Volume: theory against experiment

C16H12S2 (P21)
- calculated, rVV10: 10.21 Å³/atom
- calculated, r2SCAN+D3(BJ)-ATM: 10.41 Å³/atom
- calculated, HSE06+D3: 10.6 Å³/atom
- calculated, SevenNet-l3i5+D3(BJ) (machine-learned potential): 10.44 Å³/atom
- lab: 10.77 Å³/atom (300 K, diffraction)

B2 ZrOs
- calculated, RPBE: 17.94 Å³/atom
- calculated, WC: 17.21 Å³/atom
- calculated, GGA-PBEsol: 17.12 Å³/atom
- calculated, GGA-PBE: 17.67 Å³/atom
- calculated, r²SCAN: 17.53 Å³/atom
- calculated, revPBE: 17.88 Å³/atom
- calculated, LDA: 16.78 Å³/atom
- calculated, PET-MAD-S 1.6 (machine-learned potential): 17.52 Å³/atom
- lab: 17.37 Å³/atom (diffraction)

Eu4OCl6 (P63mc)
- calculated, PBE+U: 26.11 Å³/atom
- calculated, r2SCAN+rVV10: 24.27 Å³/atom
- lab: 25.15 Å³/atom (diffraction)

Pt3Bi2S2 (I213)
- calculated, GGA-PBEsol: 21.31 Å³/atom
- calculated, r2SCANh: 21.69 Å³/atom
- calculated, HSEsol: 20.98 Å³/atom
- calculated, GGA-PBE: 22.46 Å³/atom
- calculated, r²SCAN: 21.9 Å³/atom
- calculated, r2SCAN+rVV10: 21.53 Å³/atom
- lab: 21.25 Å³/atom (diffraction)

K3ErV2O8 (P-3m1)
- calculated, r2SCAN+rVV10: 15.76 Å³/atom
- calculated, PET-OMat-S (machine-learned potential): 16.98 Å³/atom
- calculated, GGA-PBEsol: 16.03 Å³/atom
- calculated, r²SCAN: 16.09 Å³/atom
- lab: 16.26 Å³/atom (293 K, diffraction)

Na2ZrSiO5 (P21/c)
- calculated, r²SCAN: 12.55 Å³/atom
- lab: 12.52 Å³/atom (diffraction)

L12 ScPd3 (Pm-3m)
- calculated, GGA-PBE: 16.1 Å³/atom
- calculated, PET-OMat-S (machine-learned potential): 16.08 Å³/atom
- calculated, GGA-PBEsol: 15.34 Å³/atom
- calculated, HSE: 15.77 Å³/atom
- calculated, rev-vdW-DF2: 15.8 Å³/atom
- calculated, optB88-vdW: 16.05 Å³/atom
- calculated, MACE-MPA-0 (machine-learned potential): 16.41 Å³/atom
- calculated, r²SCAN: 15.69 Å³/atom
- lab: 15.50 Å³/atom (diffraction)

Sm3ReO8 (P21/c)
- calculated, r²SCAN: 12.8 Å³/atom
- lab: 12.89 Å³/atom (diffraction)